Calculated properties

PBEsol run on InAlPb2 (space group P4/mmm) finished: density of states N(E) averaged over approximately E_F ± 0.2 eV = 0.439 states/eV per atom, average electron speed at the Fermi level = 10.50 10⁵ m/s, polycrystalline shear modulus in the Voigt-Reuss-Hill approximation = 10.49 GPa, aggregate Young's modulus Y (VRH) = 29.25 GPa, second-order elastic constant C11 = 56.47 GPa, second-order elastic constant C12 = 42.26 GPa
r²SCAN+SOC run on yttrium zinc aluminum silicide (Y3ZnAl3Si2) (space group P-62m) finished: average volume per atom = 19.5 Å^3/atom
PBEsol run on Co-Ir-Ni-Cu compound CoIrNi4Cu2 (space group I4/mmm) finished: formation energy = 0.02 eV atom⁻¹
PBEsol run on BeCaSSe (space group P3m1) finished: average volume per atom = 22.5 Å^3/atom
r2SCAN run on Sc-Li-Al compound Sc3LiAl2 (space group P4/mmm) finished: average volume per atom = 20.0 Å^3/atom
PBEsol run on Na2InAlSe2S2 (space group C2) finished: average volume per atom = 25.8 Å^3/atom
r2SCAN run on Co2PdSn4 (space group R-3m), +1.5% biaxial strain in the (0001) plane finished: cell length a = 4.142 Å, c-axis lattice parameter = 27.01 Å, theoretical density = 8.677 g/cc, avg. NN distance r_NN = 2.623 Å, shortest Pd–neighbor distance in the first coordination shell = 2.657 Å, largest Pd–ligand distance in the first coordination shell = 2.783 Å
HSE06 run on MgHg2SeTe2 (space group P3m1) finished: calculated bandgap = 0.30 eV
r²SCAN+D3(BJ) run on PtAgC4N4 (space group Cmcm), using the NiAgC4N4 cell parameters finished: lowest Γ-point phonon frequency excluding acoustic modes (imaginary reported as negative) = -154.3 cm-1
LDA run on Au2CaGeSe2Te2 (space group C2) (remark: doubtful: it includes the strain energy of another functional's geometry) finished: formation energy = -0.41 eV atom⁻¹
PBEsol run on SrCaMgPAs (space group Cmc21) finished: lowest Γ-point phonon frequency excluding acoustic modes (imaginary reported as negative) = 80.34 cm-1
PBEsol run on Be2Cd3S3Te2 (space group R3m) finished: formation energy = -0.48 eV atom⁻¹
HSE06+BSE run on sodium potassium chloride (NaK2Cl3) (space group I4/mmm) finished: lowest direct exciton binding energy = 1.163 eV, first bright exciton energy E_X = 5.147 eV, n_BSE(589 nm) = 1.713
r2SCAN run on RbAgPbF6 (space group P312), on the lattice of CsAgPbF6 finished: avg. NN distance r_NN = 2.231 Å, mean bond length between the Rb site and its 6 nearest neighbours = 2.978 Å
r2SCAN run on 2H-silicon carbide (space group P63mc), (11-20) biaxial strain, ε = +2.4% (remark: without LO-TO splitting) finished: maximum zone-center phonon frequency (no LO-TO splitting) = 799 cm-1 [experiment: unstrained SiC (3-layer polytype, F-43m): highest zone-centre phonon = 795 cm⁻¹ (Raman)]
MACE-MPA-0 (machine-learned potential) run on YCoAl5 (space group P4/mmm), +2% uniaxial strain along [100] (remark: without LO-TO splitting) finished: maximum zone-center phonon frequency (no LO-TO splitting) = 370 cm-1
r2SCAN run on Hf-Ti-Mo-Pd compound HfTiMoPd (space group F-43m) finished: density of states N(E) averaged over approximately E_F ± 0.2 eV = 0.405 states/eV per atom, average electron speed at the Fermi level = 3.981 10⁵ m/s, Drude ħω_p (rms average over x, y and z) = 3.391 eV, ρ × λ (directional average) = 18.92 10⁻¹⁶ Ω m²
r²SCAN+rVV10 run on magnesium sesquicarbide (space group Pnnm) finished: calculated bandgap = 1.94 eV
HSE12 run on Sr4SbAs (space group P4/mmm) finished: lowest Γ-point phonon frequency excluding acoustic modes (imaginary reported as negative) = 57.86 cm-1
PET-OMat-S (machine-learned potential) run on CoAl2 (space group P-62m) finished: formation energy = -0.41 eV atom⁻¹
r2SCAN run on HfSiCSn (space group P3m1), using the GeSiCSn cell parameters (remark: without LO-TO splitting) finished: maximum zone-center phonon frequency (no LO-TO splitting) = 637 cm-1
optB86b-vdW run on hcp cadmium finished: resistivity–mean free path product in the basal plane = 12.64 10⁻¹⁶ Ω m², (ρλ)_c = 11.85 10⁻¹⁶ Ω m²
r²SCAN-L run on copper tin telluride (Cu2SnTe3) (space group Imm2), (001) biaxial strain, ε = -1.6% finished: density of states N(E) averaged over approximately E_F ± 0.2 eV = 0.109 states/eV per atom
PET-OMat-S (machine-learned potential) run on La-Zn-Ga-Al compound LaZn2GaAl (space group Imm2) finished: polycrystalline shear modulus in the Voigt-Reuss-Hill approximation = 46.65 GPa, aggregate Young's modulus Y (VRH) = 115.1 GPa, Hill-averaged Poisson ratio = 0.233, polycrystalline P-wave velocity = 4.700 km/s, shear sound speed (polycrystalline) = 2.772 km/s, elastic Debye temperature θ_D = 336.7 K
r²SCAN+rVV10 run on strontium bismuth oxide (SrBi2O4) (space group R-3m) (remark: without LO-TO splitting) finished: maximum zone-center phonon frequency (no LO-TO splitting) = 696 cm-1
r2SCAN run on Ta-Zr compound Ta5Zr (space group Cmmm) finished: average volume per atom = 18.8 Å^3/atom
AM05 run on cesium lithium sulfide (CsLiS2) (space group Imm2) finished: average volume per atom = 35.6 Å^3/atom
rVV10 run on AgTe2S (space group Cm) finished: density of states N(E) averaged over approximately E_F ± 0.2 eV = 0.454 states/eV per atom, average electron speed at the Fermi level = 4.357 10⁵ m/s
r2SCAN run on calcium indium sulfide (space group Cccm), using the CaGa2S4 cell parameters finished: calculated bandgap = 2.69 eV [experiment: unstrained CaIn2S4 (Fd-3m): optical gap = 2.03 eV (powder, direct, hydrothermal microspheres, UV-Vis DRS Tauc plot)]
PBEsol+DMFT run on KRhSSe (space group R3m) finished: maximum long-time d-shell magnetic moment in the paramagnetic phase = 0.026 μB, largest instantaneous d-electron local moment = 1.162 μB
PET-OMat-S (machine-learned potential) run on Al-Nb-Mo compound AlNbMo4 (space group P-3m1) (remark: without LO-TO splitting) finished: maximum zone-center phonon frequency (no LO-TO splitting) = 359 cm-1
vdW-DF3-opt1 run on Zr-Rh-Pd-Cu compound ZrRhPdCu (space group Pmmm) finished: average volume per atom = 14.9 Å^3/atom